Calculated properties

crystal	symmetry	system	functional	remark	result	experiment
SnGe2C	#156	-	mBEEF	-	density of states within about 0.2 eV of the Fermi energy 0.287 states/eV per atom	-
SrZnSn intermetallic	#187	-	LDA	-	heat of formation -0.5 eV per atom	-
NiPd3Au3Al intermetallic	#5	-	SevenNet-0 (machine-learned potential)	-	ΔE relative to the C2/c configuration 5.571 meV/atom	-
CrGeO3	#51	ferromagnetic configuration	HSE06	-	largest local spin magnetic moment μ_spin 3.292 Bohr magnetons	-
LuScCu2O2Se2	#99	at 20 GPa	HSE06	-	a-axis length 3.617 Å; c-axis length 8.099 Å; crystal density 8.414 g cm⁻³; nearest-neighbor distance averaged over all atoms 2.239 Å; minimum first-shell coordination distance d_min of Lu 2.147 Å; distance from lutetium to the furthest atom in its first coordination sphere 2.147 Å	-
scheelite-type CaMoO4	-	-	evGW0@r²SCAN	-	calculated band gap 6.1 eV	band gap = 4.5 eV (tetragonal scheelite, single crystal, optical absorption)
Ti5Si	Cmmm	-	r2SCAN	-	crystal density 4.592 g cm⁻³; nearest-neighbor distance averaged over all atoms 2.733 Å; a-axis length 3.907 Å; unit-cell parameter b 12.97 Å; c-axis length 3.817 Å; average of the 12 shortest interatomic distances from the Si site 2.814 Å	-
Ba3Au2Zn2P4 (barium gold zinc phosphide)	#164	under biaxial strain of -3% in the (0001) plane, other dimensions fixed	PBEsol	doubtful	energy relative to the unstrained structure 23.92 meV/atom	-
IrRhZnAl intermetallic	#215	-	AM05	-	density of states within about 0.4 eV of the Fermi energy 0.323 states/eV per atom	-
SnMoSe3Te	#6	-	SevenNet-0 (machine-learned potential)	doubtful: it includes the strain energy of another functional's geometry	heat of formation -0.4 eV per atom	-
monoclinic Ba2BiTaO6	-	-	GW (G0W0@HSE06)	-	calculated band gap 3.8 eV	Ba2BiTaO6 (R-3): band gap = 3.2 eV (film, 40 nm, optical absorption)
GaAl3As2P2	#6	-1.5% [010] uniaxial strain	PBEsol	-	energy relative to the unstrained structure 1.813 meV/atom; uniaxial stress (tension positive) -1.805 GPa	-
NaLiZnS2 (sodium lithium zinc sulfide)	#156	+1.5% isotropic strain within the (0001) plane	HSE06	-	calculated smallest direct gap 2.914 eV; reciprocal of the direction-averaged inverse hole effective mass 0.758 mₑ	unstrained NaLiZnS2 (alloy, P-3m1): band gap = 3.41 eV (UV-Vis transmission)
Ge2SeTe	#31	-	LDA	-	electron effective mass 0.32 mₑ	-
B8 BeTe	-	at 10 GPa	HSE06	-	density of states within about 0.2 eV of the Fermi energy 0.099 states/eV per atom	-
Hf2ZrCo4Ge2Si2	#71	-	PBEsol	-	heat of formation -0.8 eV per atom	-
C12H12Cl4AuN2	P-1	at 0.5 GPa	rVV10	-	volume 11 Å³/atom	-
Ni5Co2Ag4 intermetallic	#8	-	HSE06	-	calculated band gap 0.0 eV	-
bcc Ta	-	+1.12% shear, axes [001] and [110]	EAM (force field)	-	energy relative to the unstrained structure 0.612 meV/atom; shear stress σs 0.976 GPa	-
FeCuSi	Cmcm	at 8 GPa	r2SCAN	-	total magnetic moment per atom 0.0 μB per atom	-
W5Ir	Cmmm	-	HSE06	-	calculated band gap 0.0 eV	-
Sc2ZrNiCu2Ga3	#46	-	PBEsol	-	heat of formation -0.6 eV per atom	-
CaCdNb4O12 (calcium cadmium niobium oxide)	#12	-1.5% [010] uniaxial strain	r²SCAN0	-	calculated smallest direct gap 5.989 eV	-
CoAl2Si2 (cobalt aluminum silicide)	#12	-	MACE-MPA-0 (machine-learned potential)	-	bulk modulus K 117 GPa	-